Computed values

AuInS2 (space group No. 84)
functional: DFT (r2SCAN)
remark: doubtful: it relaxed to a cell whose proportions differ from the given one's by over 8%
volume: 29.8 Å³ per atom

FeCo2Se4 (space group C2/m)
functional: DFT (r2SCAN)
density of states within about 0.2 eV of the Fermi level: 0.496 states/eV per atom
spin polarisation near the Fermi level: -39.64 %
largest spin moment on one atom: 3.075 μB

V4RhPt (space group No. 216)
functional: DFT (LDA)
density of states within about 0.2 eV of the Fermi level: 0.944 states/eV per atom

Ba3Mg2Cu2As4 (space group No. 164), +2% uniaxial strain along [11-20], other dimensions held
functional: DFT (PBEsol)
remark: doubtful: the gap is so narrow that the bands may be inverted
hole mass (harmonic mean over directions): 0.125 m_e

Hf5IrGa2 (space group I4/mmm)
functional: hybrid DFT (HSE06)
formation energy: -0.38 eV per atom

α-rhombohedral B, +1.6% biaxial strain in the (11-20) plane
functional: optB88-vdW
hole mass (harmonic mean over directions): 0.308 m_e
experiment: unstrained B (β-rhombohedral, R-3m): hole mass 1.8 m_e

Ca5PdAg4 (space group No. 123), +1% uniaxial strain along [100]
functional: MS-B86bl
density of states within about 0.2 eV of the Fermi level: 0.571 states/eV per atom

ordered Mg0.75Hg0.25S0.75Se0.25 (space group No. 38), on the lattice of Cd3HgS3Se
functional: hybrid DFT (HSE06)
mean electron effective mass: 0.20 electron masses

Cu2TeI6 (space group No. 148)
functional: optB88-vdW
remark: doubtful
mean electron effective mass: 0.62 electron masses

Co5Mo3 (space group No. 123)
functional: DFT (r2SCAN)
remark: not the ground state
bulk modulus: 219 GPa

VHf2SeS5 (space group Cm), at 1 GPa
functional: TM
density of states within about 0.2 eV of the Fermi level: 0.380 states/eV per atom
spin polarisation near the Fermi level: 91.37 %
largest spin moment on one atom: 1.174 μB

TiMo2Cu (space group No. 99)
functional: LAK
density of states within about 0.2 eV of the Fermi level: 0.950 states/eV per atom
mean Fermi velocity: 2.377 10⁵ m/s

PdS2Br6 (space group No. 2)
functional: rev-vdW-DF2
volume: 28.3 Å³ per atom

ordered SnS0.2Se0.6Te0.2 (space group No. 160)
functional: PET-OMat-S (machine-learned potential)
shear modulus (Hill average): 9.60 GPa
Young's modulus (Hill average): 26.23 GPa
elastic constant C11: 66.51 GPa
elastic constant C12: 22.29 GPa
elastic constant C13: 26.00 GPa
elastic constant C33: 32.13 GPa

Be2Zn5S7 (space group No. 160), +3% biaxial strain in the (0001) plane, other dimensions held
functional: GW (G0W0@r2SCAN)
theoretical smallest direct gap: 3.779 eV

ZrNb2SiC4 (space group No. 156)
functional: PBEsol+SOC
density of states within about 0.2 eV of the Fermi level: 0.219 states/eV per atom

S (space group Pnnm), +0.8% biaxial strain in the (010) plane
functional: r2SCAN+D3(BJ)
volume: 25.9 Å³ per atom
experiment: unstrained S (Pnnm): volume 26.05 Å³/atom (diffraction)

MgLaPtIn3 (space group No. 51)
functional: vdW-DF-C09
remark: doubtful: it includes the strain energy of another functional's geometry
formation energy: -0.59 eV per atom

Cr4Ru (space group No. 87), -3% biaxial strain in the (100) plane, other dimensions held
functional: DFT (PBEsol)
density of states within about 0.2 eV of the Fermi level: 1.068 states/eV per atom
energy relative to the unstrained cell: 47.76 meV/atom
mean in-plane stress, positive in tension: -23.42 GPa

ordered Sc0.2In0.4Al0.4N (space group No. 160), R3m order with 40% unlike pairs
functional: DFT (PBEsol)
volume: 13.1 Å³ per atom

Y3GaO6 (space group No. 36), +0.8% uniaxial strain along [100]
functional: hybrid DFT (HSE06)
lattice constant a: 8.901 Å
lattice constant b: 11.06 Å
lattice constant c: 5.383 Å
density: 5.419 g/cm³
mean distance to the nearest neighbour: 2.029 Å
shortest distance from Y to its first shell of neighbours: 2.191 Å
experiment: Y3GaO6 (Cmc21): a = 8.843, b = 11.098, c = 5.398 Å (powder, 295 K, X-ray diffraction, on the paper's own axes)

IrPtAg3Al5 (space group No. 99)
functional: hybrid DFT (HSE06)
theoretical band gap: 0.00 eV

ordered SnS1.2Te0.8 (space group No. 156), +0.8% biaxial strain in the (0001) plane
functional: r2SCAN+D3(BJ)
density of states within about 0.4 eV of the Fermi level: 0.224 states/eV per atom
mean in-plane stress, positive in tension: 0.851 GPa

Ba3SSe2 (space group No. 164), -1% biaxial strain in the (11-20) plane
functional: GW (G0W0@r2SCAN)
theoretical band gap: 3.38 eV

ordered In0.3Ga0.3Al0.4P0.6As0.4 (space group No. 8)
functional: DFT (r2SCAN)
mean electron effective mass: 0.14 electron masses

L10 NiFe (space group P4/mmm), +3.38% shear strain between [100] and [001]
functional: rev-vdW-DF2+SOC
density of states within about 0.2 eV of the Fermi level: 0.648 states/eV per atom
largest spin moment on one atom: 2.493 μB
largest orbital moment on one atom, in size: 0.047 μB
experiment: unstrained NiFe (alloy, Fm-3m): ordered moment 2.6 μB (for Fe, neutron diffuse scattering)

ZnWO4 (space group No. 88)
functional: vdW-DF3-opt2
theoretical smallest direct gap: 2.079 eV

ZrRu2N (space group No. 129)
functional: HSE12s
theoretical band gap: 0.00 eV

Pb3ZnSTe3 (space group No. 160), on the lattice of Cd3ZnSTe3
functional: DFT (PBEsol)
remark: doubtful: a control may not isolate what it is meant to, or may not be quite as described
mean electron effective mass: 0.31 electron masses

AgC4N3 (space group No. 46), at 4 GPa
functional: rev-vdW-DF2
theoretical smallest direct gap: 3.244 eV

ordered GeS0.2Te0.8 (space group No. 166)
functional: hybrid DFT (HSE06)
theoretical smallest direct gap: 0.430 eV
median energy of the optical transitions: 1.707 eV

Ag2TcF6 (space group No. 164)
functional: DFT (LDA)
remark: doubtful: the average over energy may be far from the value at the Fermi level itself, and can even change the other way
density of states within about 0.2 eV of the Fermi level: 1.592 states/eV per atom